DFT results

TiAlC2 (R-3m) | DFT-PBE | unit-cell edge length a: 3.076 Å | lattice constant c: 14.67 Å
Cu3Sn (Pmmn) | DFT-PBE | unit-cell edge length a: 4.341 Å | b-axis lattice constant: 5.550 Å | lattice constant c: 4.870 Å | mass density: 8.757 g/cm³ | mean nearest-neighbour distance: 2.649 Å | separation of the closest pair of atoms: 2.617 Å; vs observed: a = 4.32, b = 5.49, c = 4.74 Å (diffraction, on the paper's own axes), density = 8.9 g/cm³ (orthorhombic Cu3Ti type)
ThRu2B2 (Fddd) | DFT-r2SCAN | unit-cell edge length a: 6.524 Å | b-axis lattice constant: 9.022 Å | lattice constant c: 10.10 Å
ordered GaSe0.5S0.5 (Pmn2_1) | DFT-r2SCAN | unit-cell edge length a: 3.740 Å | b-axis lattice constant: 9.177 Å | lattice constant c: 5.692 Å | mass density: 4.258 g/cm³ | mean nearest-neighbour distance: 2.385 Å | separation of the closest pair of atoms: 2.321 Å
ScZnAlO4 (R3m) | DFT (LDA) | unit-cell edge length a: 3.189 Å | lattice constant c: 25.04 Å | mass density: 4.549 g/cm³ | mean nearest-neighbour distance: 1.908 Å | separation of the closest pair of atoms: 1.841 Å
LiGaSSe (Pmn2_1), zinc on the gallium site, 1/8 substitution | DFT-PBEsol | unit-cell edge length a: 3.777 Å | b-axis lattice constant: 8.289 Å | lattice constant c: 5.517 Å | mean dopant-site bond length (CN = 4): 2.360 Å | change in average atomic volume: -0.695 %
ordered Ge0.5Si2.5N4 (I-4), antimony on the silicon site (site 2 of 2), 1/10 substitution | DFT-PBE | unit-cell edge length a: 6.661 Å | lattice constant c: 6.676 Å | mean dopant-site bond length (CN = 4): 2.099 Å | change in average atomic volume: 5.143 %
coesite (silica), nitrogen on the oxygen site (site 3 of 5), 1/16 substitution | DFT-r2SCAN | unit-cell edge length a: 7.241 Å | b-axis lattice constant: 12.52 Å | lattice constant c: 7.174 Å | mean dopant-site bond length (CN = 2): 1.683 Å | change in average atomic volume: 1.906 %